When SrAl2HfO6 in P4/mmm is calculated with r2SCAN, the unit cell dimension a is 3.674 angstrom, the lattice parameter c is 7.353 angstrom, the mass density is 6.959 g/cm³ and the mean distance to the closest neighbouring atom is 1.971 angstrom. When GaIn3Se4 in Cm is calculated with PBE+D3(BJ), the electron effective mass m* is 0.07 m0. When AgNiPCl in R3m (on the lattice of AgNiPBr) is calculated with PBE (remark: doubtful: the average over energy may be far from the value at the Fermi level itself, and can even change the other way), the DOS within ~0.2 eV of E_F is 0.637 states/eV per atom. When Ca2In2O5 in Pmm2 is calculated with SevenNet-l3i5 (machine-learned potential), the frequency of the lowest Γ-point optical mode (negative values denote imaginary frequencies) is 78.87 1/cm. When Pd4GeSi3 in Pm ((001) plane strained biaxially by +3.6%) is calculated with PET-OMat-S (machine-learned potential), the strain energy per atom is 20.67 meV/atom and the direction-averaged in-plane stress σ_ip (positive for tension) is 5.896 GPa. We ran PBE+D3(BJ) on TiSSe in P-3m1 (uniaxial strain ε = -1% along [1-100]) and found that its DOS within ~0.2 eV of E_F is 0.279 states/eV per atom, its strain energy per atom is 0.862 meV/atom and its applied uniaxial stress (σ > 0 for tension) is -1.241 GPa. In experiments on unstrained Rh3W (P63/mmc), the volume is 14.00 Å³/atom (diffraction). We ran SevenNet-l3i5 (machine-learned potential) on Rh3W in P63/mmc ((0001) plane strained biaxially by -1%) and found that its atomic volume is 14.4 Å3/atom. We ran PBEsol on Ag3InO2 in Cmme and found that its atomic volume is 17.9 Å3/atom. When PtCo3Fe2 in Cmmm is calculated with PBEsol, the atomic volume is 11.7 Å3/atom. When elpasolite Cs2LiLaBr6 in Fm-3m is calculated with PBEsol, the formation energy from the elements is -1.99 eV/atom. We ran AM05 on Rh2Al in I4/mmm (remark: without LO-TO splitting) and found that its highest Γ-point phonon frequency is 356 1/cm. When TiSc2CaO6 in Imm2 is calculated with PBE (remark: doubtful), the harmonic mean of the directional hole effective masses is 1.901 m0. We ran PW91 on Al2CdSe2Te2 in C2 ((001) plane strained biaxially by +1.5%) and found that its theoretical band gap E_g is 1.57 eV. We ran vdW-DF-cx on Ni7Co2Fe2Cu in P-4m2 and found that its DOS within ~0.4 eV of E_F is 1.004 states/eV per atom, its electron spin polarization in an energy window around E_F is -54.57 % and its highest spin magnetic moment among all atomic sites is 2.625 μ_B. When RbCsFCl in P4/mmm is calculated with HSE06@PBE, the theoretical band gap E_g is 6.17 eV. We ran PBEsol on SnK2BrClI4 in I4mm (remark: without LO-TO splitting) and found that its highest Γ-point phonon frequency is 268 1/cm. When CuW in R-3m ((0001) plane strained biaxially by -2.25%) is calculated with SevenNet-0 (machine-learned potential), the strain energy per atom is 56.42 meV/atom and the direction-averaged in-plane stress σ_ip (positive for tension) is -29.21 GPa. When InSc2YN4 in Pmm2 ((001) plane strained biaxially by -1%) is calculated with PBEsol, the electron effective mass m* is 0.25 m0. When HfNbN2 in P-6m2 is calculated with r2SCAN, the DOS within ~0.2 eV of E_F is 0.341 states/eV per atom and the avg. Fermi velocity v_F is 4.605 10⁵ m/s. We ran PBEsol on Ag2K2SeTe in P4mm (uniaxial [001] strain of +2.4%, laterally clamped) and found that its mean distance to the closest neighbouring atom is 3.010 angstrom, its shortest Ag–neighbor distance in the first coordination shell is 2.806 angstrom and its longest center-to-vertex distance in the Ag coordination polyhedron is 2.860 angstrom. When SiC7 in P-43m is calculated with GFN1-xTB (tight binding), the Hill-averaged shear modulus G_H is 282.6 GPa, the Hill-averaged Young's modulus is 683.9 GPa, the C11 is 677.3 GPa, the C12 is 251.3 GPa, the C44 is 341.4 GPa and the Poisson's ratio ν_H in the Hill approximation is 0.210. In the lab, unstrained Fe2O3 (α, corundum, R-3c) shows an ordered moment of 5 μB (for Fe, approximate, neutron diffraction). When Fe2O3 in R-3c (-3% (0001) biaxial strain, out-of-plane dimension fixed) is calculated with revPBE, the DOS within ~0.2 eV of E_F is 0.739 states/eV per atom, the electron spin polarization in an energy window around E_F is -99.81 % and the highest spin magnetic moment among all atomic sites is 0.852 μ_B. When Mn6SiSnC2 in P4/mmm (-1.2% biaxial strain in the (001) plane) is calculated with PBEsol, the unit cell dimension a is 5.299 angstrom, the lattice parameter c is 3.793 angstrom, the mass density is 7.804 g/cm³, the mean distance to the closest neighbouring atom is 2.030 angstrom, the shortest Si–neighbor distance in the first coordination shell is 2.608 angstrom and the longest center-to-vertex distance in the Si coordination polyhedron is 2.649 angstrom. When Ge4TiSnO8 in P2/m is calculated with PBEsol, the atomic volume is 14.0 Å3/atom. In experiments on CoSb3 (Im-3), the band gap is 0.23 eV (skutterudite). We ran HSE06 on CoSb3 in Im-3 and found that its theoretical band gap E_g is 0.63 eV. Measurements on BP (F-43m) find a smallest direct gap of 4.25 eV (film, photo- and electroreflectance). When wurtzite BP in P63mc is calculated with PBE, the theoretical smallest direct gap is 2.735 eV. When ZrO2 in P42/nmc (at 7.5 GPa) is calculated with PET-OMat-S+D3(BJ) (machine-learned potential), the frequency of the lowest Γ-point optical mode (negative values denote imaginary frequencies) is 148.4 1/cm. We ran r2SCAN+rVV10 on Ge2TiZrO6 in P4/mmm and found that its electron effective mass m* is 0.30 m0. When In2Sc2YN5 in R3m ((0001) plane strained biaxially by +3%) is calculated with PBE, the out-of-plane strain normal to (0001) is -1.551 %. We ran SCAN on Al3BP4 in R3m (cell parameters taken from Al3BAs4) and found that its harmonic mean of the directional hole effective masses is 0.305 m0. When MoWN2 in P3m1 (P3m1 ordering, 6% unlike pairs) is calculated with rev-vdW-DF2, the atomic volume is 10.1 Å3/atom. We ran PBE on MgZnSSe in P3m1 (-2% biaxial strain in the (0001) plane) and found that its electron effective mass m* is 0.20 m0.